We ran HSE06 on ordered AlSb₀.₆As₀.₄ (space group #8) (remark: without LO-TO splitting) and found that its top optical phonon is 351 cm⁻¹. When geikielite (MgTiO3) (space group R-3) (+3% biaxial strain in the (11-20) plane) is calculated with PBEsol (remark: without LO-TO splitting), the top optical phonon is 687 cm⁻¹. When unstrained MgTiO3 (R-3) is measured, the highest zone-centre phonon is 714 cm⁻¹ (powder, 293 K, Raman spectroscopy). When HgZnCdSe3 (space group Cc) is calculated with r2SCAN (remark: without LO-TO splitting), the top optical phonon is 207 cm⁻¹. When Ga3Al2PAs4 (space group R3m) is calculated with PBEsol0 (remark: without LO-TO splitting), the top optical phonon is 397 cm⁻¹. When FeB-type HfSi (space group Pnma) is calculated with r2SCAN (remark: without LO-TO splitting), the top optical phonon is 409 cm⁻¹. We ran SevenNet-0 (machine-learned potential) on LiZrAsO₅ (space group #15) (remark: without LO-TO splitting) and found that its top optical phonon is 880 cm⁻¹. When In₂AlAs₂Sb (space group #44) is calculated with r2SCAN (remark: without LO-TO splitting), the top optical phonon is 333 cm⁻¹. We ran r2SCAN on ordered Sn₀.₃₇₅Si₀.₁₂₅Ge₀.₅ (space group #25) (pressure: 1.5 GPa) (remark: without LO-TO splitting) and found that its top optical phonon is 363 cm⁻¹. We ran r2SCAN on K₆O₂Se (space group #162) (remark: without LO-TO splitting) and found that its top optical phonon is 303 cm⁻¹. We ran MACE-MPA-0 (machine-learned potential) on BaLaTe₂ (space group #166) (remark: without LO-TO splitting) and found that its top optical phonon is 116 cm⁻¹. We ran PET-OMat-S (machine-learned potential) on K₂AcSbTe₄ (space group #10) (remark: without LO-TO splitting) and found that its top optical phonon is 135 cm⁻¹. We ran PBEsol on CsCl-type RhIn (under biaxial strain of -2% in the (001) plane) (remark: without LO-TO splitting) and found that its top optical phonon is 185 cm⁻¹. We ran PET-MAD-S 1.6 (machine-learned potential) on Zr₃HfCN₃ (space group #38) (remark: without LO-TO splitting) and found that its top optical phonon is 582 cm⁻¹. When ZnScS₂ (space group #166) is calculated with HISS (remark: without LO-TO splitting), the top optical phonon is 326 cm⁻¹. We ran r2SCAN on AgNi₂VS₄ (space group #111) (under uniaxial strain of +2.4% in the [110] direction, other dimensions fixed) (remark: without LO-TO splitting) and found that its top optical phonon is 441 cm⁻¹. We ran LDA on NiSi (space group #129) (remark: without LO-TO splitting) and found that its top optical phonon is 425 cm⁻¹. When NiSi (Pnma) is measured, the highest zone-centre phonon is 398 cm⁻¹ (film, Raman scattering at room temperature). When TiCuGaAl (space group #47) (keeping the HfCuGaAl lattice) is calculated with HSE06 (remark: without LO-TO splitting), the top optical phonon is 302 cm⁻¹. When LiLuC2O6 (space group R-3) is calculated with r²SCAN+D4 (remark: without LO-TO splitting), the top optical phonon is 1450 cm⁻¹. When In3AlP2Sb2 (space group P3m1) is calculated with HSE06 (remark: without LO-TO splitting), the top optical phonon is 417 cm⁻¹. We ran PBEsol on Lu₂OSeF₂ (space group #166) (under biaxial strain of +1% in the (112̄0) plane) (remark: without LO-TO splitting) and found that its top optical phonon is 522 cm⁻¹. We ran HSE06+D3(BJ) on Au₃SF₂ (space group #71) (+0.8% uniaxial strain parallel to [100]) (remark: without LO-TO splitting) and found that its top optical phonon is 369 cm⁻¹. When Rb₃AuCl₂ (space group #71) is calculated with PET-OMAD-S (machine-learned potential) (remark: without LO-TO splitting), the top optical phonon is 119 cm⁻¹. When ordered Ta₀.₁₂₅Nb₀.₈₇₅ (space group #123) is calculated with MACE-MPA-0 (machine-learned potential) (remark: without LO-TO splitting), the top optical phonon is 209 cm⁻¹. When Cd₂Zr₃O₈ (space group #12) is calculated with SevenNet-0 (machine-learned potential) (remark: without LO-TO splitting), the top optical phonon is 619 cm⁻¹.